Simulation summary

When ordered ZnGe0.5Si0.5As2 [#82] is calculated with DFT (PBEsol), the lattice constant a is 5.628 Å, the lattice constant c is 11.06 Å, the density is 5.033 g/cm³, the mean distance to the nearest neighbour is 2.398 Å and the mean distance from Zn to its 4 nearest neighbours is 2.439 Å.
We ran r2SCAN meta-GGA on AsSb2Sc4Te [#10] and found that its lattice constant a is 7.086 Å, its lattice constant b is 4.075 Å and its lattice constant c is 7.086 Å.
When monoclinic As2Te3 is calculated with r²SCAN+rVV10, the lattice constant a is 14.64 Å, the lattice constant b is 4.021 Å and the lattice constant c is 9.999 Å. Experiment gives it a = 14.337, b = 4.015, c = 9.887 Å (powder diffraction, on the paper's own axes).
When K4Na2AsBi [P-6m2] is calculated with r2SCAN meta-GGA, the lattice constant a is 5.530 Å and the lattice constant c is 10.83 Å.